Computed values

compound  space group  case  method  remark  result  expt.
infinite-layer SrCuO2  P4/mmm  +6.75% shear strain between [110] and [001]  r2SCAN+rVV10  -  density of states within about 0.2 eV of the Fermi level 0.173 states/eV per atom; mean Fermi velocity 6.949 10⁵ m/s  -
copper aluminum oxide CuAlO₂  No. 122  -  HSE  -  formation energy -2.04 eV per atom  -
ZnGeN₂  No. 166  -1% biaxial strain in the (10-10) plane  r²SCAN  -  computed band gap 1.27 eV  unstrained ZnGeN2 (orthorhombic, Pna21): band gap = 3.3 eV (direct)
tantalum niobium tungsten boride TaNbW₂B₂  No. 6  -  GGA-PBEsol  -  density of states within about 0.4 eV of the Fermi level 0.407 states/eV per atom; highest zone-centre vibration of the computed cell 743.5 cm⁻¹  -
Be  No. 194  -  PBEsol+D3(BJ)  -  computed band gap 0.00 eV  band gap = 0 eV (a metal, no gap)
Rb₂KTeH  No. 123  +1% uniaxial strain along [100]  GGA-PBEsol  -  static dielectric constant 13.6  -
tantalum tungsten molybdenum phosphide TaWMoP₃  No. 8  -  HSE  doubtful: it includes the strain energy of another functional's geometry  formation energy -0.74 eV per atom  -
Co₃NCl₂I  No. 6  -  LDA  -  computed band gap 0.00 eV  -
Mo-Ru-Cu compound MoRu₂Cu  No. 139  -  GGA-PBEsol  -  density of states within about 0.2 eV of the Fermi level 1.055 states/eV per atom; mean Fermi velocity 3.654 10⁵ m/s; shear modulus (Hill average) 96.72 GPa; Young's modulus (Hill average) 260.2 GPa; elastic constant C11 372.1 GPa; elastic constant C12 203.4 GPa  -
AgZn2GaSe4  I-42m  -  optB88-vdW  -  computed smallest direct gap 0.665 eV  -
CuAu-ordered CuInS₂  No. 115  +3% biaxial strain in the (110) plane  r²SCAN  -  energy relative to the unstrained cell 8.091 meV/atom; mean in-plane stress, positive in tension 2.001 GPa  -
In-Li-Sn compound InLiSn  No. 216  -  GGA-PBEsol  -  resistivity at 300 K 16.6 μΩ cm  -
Hg₂Ge₂N₃As  No. 5  -  N12  -  volume 16.3 Å³ per atom  -
Zr2Si2SeS  P4mm  -  LDA  -  volume 17.0 Å³ per atom  -
Ba₄N₂HI  No. 166  -  optB88-vdW  without LO-TO splitting  highest zone-center phonon frequency 707 cm⁻¹  -
MgNb2O6  C2/m  -  HSE  -  bulk modulus 116 GPa  -